DFT results

Task: estimate the vdW-DF2 result for hexagonal BeKSb [P$\bar{6}$m2, no. 187].
Answer: average electron effective mass 0.45 m₀

Task: estimate the MS2 result for NiAu2Sn2 [P-6m2].
Answer: DOS near E$_F$ (about ±0.2 eV) 0.349 states/eV per atom

Q: What does PBEsol+DMFT give for MgTaNi2 [P4/mmm]?
A: The largest paramagnetic-state d-shell local moment at long times is 0.057 μ_B, the max. instantaneous d moment is 1.014 μ_B and the quasiparticle mass renormalization is 1.162.

Q: What does HISS give for orthorhombic PbGe$_2$Si$_2$ [Imm2, no. 44] (remark: doubtful)?
A: The calculated VBM–CBM gap is 0.5 eV.

Q: What does PET-OMAD-S (machine-learned potential) give for Hf3ZrGe4 [Cm]?
A: The atomic volume is 18 Å³/atom.

Task: estimate the r2SCAN meta-GGA result for GeSi2 [I41/amd] (remark: doubtful: two programs disagree under PBEsol).
Answer: lattice thermal conductivity parallel to c (300 K) 53.01 W/(m K)

Task: estimate the r2SCAN+rVV10 result for monoclinic Pd$_2$RaBa$_3$O$_6$ [C2, no. 5].
Answer: atomic volume 18 Å³/atom

Task: estimate the r2SCAN meta-GGA result for In2AlGa3As4Sb2 [Cm].
Answer: atomic volume 27 Å³/atom

Task: estimate the TPSS result for φ-In$_2$Ag (remark: doubtful: it includes the strain energy of another functional's geometry).
Answer: ΔH$_f$ 0.0 eV per atom

Q: What does MS-B86bl give for CrB-type YCo [Cmcm]?
A: The DOS near E$_F$ (about ±0.2 eV) is 0.996 states/eV per atom and the average band velocity magnitude at E$_F$ is 1.776 10⁵ m/s.

Task: estimate the r2SCAN meta-GGA result for Ca3Al [Pm-3m].
Answer: B$_0$ 26 GPa

Task: estimate the DFT (PBEsol) result for BeAgVO4 [I-4].
Answer: lowest Γ-point phonon frequency excluding acoustic modes (imaginary reported as negative) 68.31 cm⁻¹, mean clamped-ion dielectric constant 4.639, polarization-averaged long-wavelength refractive index 2.154 and extraordinary minus ordinary refractive index -0.280

Task: estimate the HSE06 hybrid DFT result for Mg2CdZnO4 [R3m].
Answer: calculated lowest direct band-gap energy E$_{dir}$ 3.071 eV

Q: What does DFT (PBEsol) give for LuSc3Zn2In2 [I4mm]?
A: The ΔH$_f$ is -0.4 eV per atom.

Q: What does HSE06 hybrid DFT give for Cs2SrSe2O8 [R-3m]?
A: The calculated density is 4.454 g/cc, the avg. NN distance r$_{NN}$ is 1.902 angstrom, the cell length a is 5.926 angstrom, the c is 23.52 angstrom and the mean Cs–neighbor distance (10 nearest neighbors) is 3.222 angstrom.

Task: estimate the HSE06 hybrid DFT result for orthorhombic ordered SbP$_{0.5}$As$_{1.5}$Ga [Pmm2, no. 25].
Answer: ΔH$_f$ 0.1 eV per atom

Q: What does HSE06 hybrid DFT give for tetragonal Zn$_2$Y$_3$Si [P4/mmm, no. 123] (on the lattice of Y3Zn2Ga)?
A: The calculated VBM–CBM gap is 0.0 eV.

Q: What does DFT (PBEsol) give for tetragonal Al$_4$Au$_3$Ag [I4mm, no. 107] (remark: doubtful: the cell and its end members may not have kept one structure)?
A: The E$_{mix}$ (ref. AuAl and AgAl, both P4/nmm) is 6.044 meV/atom.

Task: estimate the TASK result for TlZnF3 [Pm-3m].
Answer: average electron effective mass 0.56 m₀

Q: What does DD-r2SCANH give for hexagonal Zn$_2$CdO$_3$ [P6$_3$mc, no. 186]?
A: The calculated lowest direct band-gap energy E$_{dir}$ is 2.025 eV.

Q: What does DFT (PBEsol) give for hexagonal AgTi$_3$N$_2$ [P6$_3$/mmc, no. 194]?
A: The B$_0$ is 182 GPa.

Q: What does r2SCAN meta-GGA give for clausthalite (PbSe) (at 6 GPa)?
A: The atomic volume is 27 Å³/atom.
Experimentally, PbSe (Fm-3m) at ambient pressure has a volume of 28.45 Å³/atom (120 K, diffraction).

Task: estimate the r2SCAN meta-GGA result for monoclinic ordered Cs$_{1.5}$Rb$_{0.5}$PdTe$_2$ [C2, no. 5].
Answer: atomic volume 38 Å³/atom

Q: What does rSCAN give for rhombohedral ordered Cd$_{0.75}$Hg$_{0.25}$SbP [R3m, no. 160] (remark: doubtful: it includes the strain energy of another functional's geometry)?
A: The ΔH$_f$ is 0.2 eV per atom.